DFT results

compound; symmetry; functional; mean atomic volume [Å³/atom]; experimental value
Mo6TiFe2Rb2O24; P-1; r2SCAN+U; 16.4; -
PbHg2GeP4; I-4; DFT-r2SCAN; 24.6; -
Ti5RaO11; P21/c; r2SCANh; 11.9; -
Zn2Ag2Ca3P4; P-3m1; DFT-HSE06; 20.5; -
Magnéli phase V5O9; P-1; r2SCANh; 10.1; volume = 10.00 Å³/atom (diffraction)
Al2GaN3; Cm; DFT-HSE06; 10.7; -
MgCsSbTe3; Cmc21; r2SCAN+rVV10; 37.1; -
Ir2Ni; Immm; DFT-r2SCAN; 13.0; -
Sb4S5; P21; r2SCAN+rVV10; 29.2; -
V2MgO5; Cmcm; r2SCAN+U; 12.6; -
ZnNiY; P-62m; DFT-r2SCAN; 17.6; -
Nb2Hg2O7; Fd-3m; DFT-r2SCAN; 13.1; -
In9Ni2K; P6/mmm; DFT-PBEsol; 23.5; volume = 23.64 Å³/atom (293 K, diffraction)
La2SiO5; P21/c; DFT-HSE06; 14.7; -
Ag4SrSi2; Cmmm; DFT-r2SCAN; 19.4; -
AuK2P; Cmcm; DFT-HSE06; 28.7; volume = 27.90 Å³/atom (diffraction)